Calculated properties

r2SCAN+rVV10 predicts that SbI2Cl (space group Pnma, No. 62) has a computed bandgap of 2.7 eV.
DFT-r2SCAN gives ErFeZn2 (space group C2) (remark: 4f levels left out) a computed bandgap of 0.0 eV.
DFT-r2SCAN gives ZrCo3Ga2 (space group P-3m1, No. 164) a computed bandgap of 0.0 eV.
DFT-r2SCAN gives spinel CuRh2Se4 a computed bandgap of 0.0 eV. As measured, it has a band gap of 0 eV (a metal, no gap).
DFT-HSE06 gives LiTiSCl3 (space group P-3, No. 147) a computed bandgap of 1.1 eV.
DFT-r2SCAN predicts that Y4MnN5 (space group C2/m, No. 12) has a computed bandgap of 0.1 eV.
DFT-r2SCAN gives Mg2RuO4 (space group Imma, No. 74) a computed bandgap of 0.6 eV.
DD-r2SCANH gives AlPO4 (space group P21) a computed bandgap of 10.6 eV. Experimentally, AlPO4 (phase not stated) has an optical gap of 8.1 eV.
DFT-r2SCAN gives Y7Ge (space group P21/c, No. 14) a computed bandgap of 0.0 eV.
r2SCAN+rVV10 gives Zn2AlO2(AsO4) (space group P21/c, No. 14) a computed bandgap of 2.9 eV.
DFT-r2SCAN predicts that Hf3Au4In5 (space group P-43m, No. 215) has a computed bandgap of 0.0 eV.
DFT-r2SCAN predicts that BaBiSnF7 (space group R-3, No. 148) has a computed bandgap of 4.3 eV.
DFT-r2SCAN gives Ca2CoSn5 (space group I-42d) a computed bandgap of 0.0 eV.
DFT-HSE06 predicts that CsNaPbF6 (space group P312, No. 149) has a computed bandgap of 5.8 eV.
DFT-r2SCAN gives BaZn2MoN4 (space group P3121, No. 152) a computed bandgap of 1.9 eV.
DFT-r2SCAN predicts that HfV6Rh (space group P4mm, No. 99) has a computed bandgap of 0.0 eV.